Computed values

Calculations on the manganese titanium nitride MnTi3N3 (P4/nmm) (double counting: fixed, bands: pbesol, kelvin: 600) with PBEsol+DMFT at 600 K with a fixed double counting, paramagnetic yield an energy gap from paramagnetic DMFT of 0.0 eV, a DMFT mass renormalization of 1.80, a Sommerfeld coefficient γ per formula unit from DMFT of 13.1 mJ/(mol K²), a largest persistent on-site moment along one axis in the paramagnetic DMFT solution of 1.26 μB and a maximum DMFT instantaneous local moment √⟨m_z²⟩ of 2.43 μB.
Calculations on the cadmium manganese titanium oxide CdMn3Ti2O8 (C2221) with r2SCAN+U yield an E_form of -2.49 eV per atom.
With the learned potential PET-MAD, at its own relaxed structure and not DFT's, we obtain for the zinc tantalum oxide Zn5Ta2O5 (P-1) an equilibrium volume predicted by a machine-learned interatomic potential of 14.85 Å3/atom, a formation energy ΔE_f with structures relaxed and evaluated by a machine-learned interatomic potential of -1.587 eV per atom and a MLIP energy above competing phases (MLIP-relaxed structures) of 216 meV/atom.
With HSE, we obtain for the chromium oxide CrO (P42/mmc) an E_form of -2.01 eV per atom.
Calculations on the hafnium vanadium carbide Hf2V2C3 (C2/m) with PBEsol+DMFT at 600 K with a fixed double counting yield a magnetic-ion contribution to the states at the poorer edge of the DMFT gap (0 if there is no gap or a wide band sets it) of 0.00 %.
Calculations on Hf3Si5 (Fdd2) with r²SCAN yield an E_form of -0.47 eV per atom.
Calculations on TaScLuLiO6 (R3) with r²SCAN yield a theoretical density of 7.06 g cm⁻³, a ΔE vs. competing phases of 61 meV/atom and a crystal binding energy relative to isolated atoms of 6.85 eV per atom.
Calculations on LiTi(CN2)2 (R-3m) with r²SCAN yield a mean atomic volume of 10.6 Å3/atom.
Calculations on Na2Li2Mn2P2S (I4mm) with the RPA on the spins' coupling (on r2SCAN+U's orbitals) yield a RPA energy difference ΔE = E(AFM) − E(FM) of -471 meV per magnetic atom.
With r2SCAN+rVV10, we obtain for the chromium niobium selenide CrNb2Se4 (P-3m1) a mean atomic volume of 19.6 Å3/atom. Experimentally, CrNb2Se4 (C2/m) has a volume of 19.17 Å³/atom (diffraction).
With the RPA on a reaction (on r2SCAN's orbitals, with some energies from r2SCAN), we obtain for Ta2MoO8 (Cm) (reaction: anode_Li) (remark: from its rivals) a mean discharge potential against lithium with a lower cut-off of 0.05 V from the random-phase approximation (RPA) of 1.31 V.
Calculations on the calcium platinum gallium oxide CaPtGa2O5 (Pccn) with r²SCAN yield a theoretical density of 6.96 g cm⁻³, a ΔE vs. competing phases of 77 meV/atom and a crystal binding energy relative to isolated atoms of 5.03 eV per atom.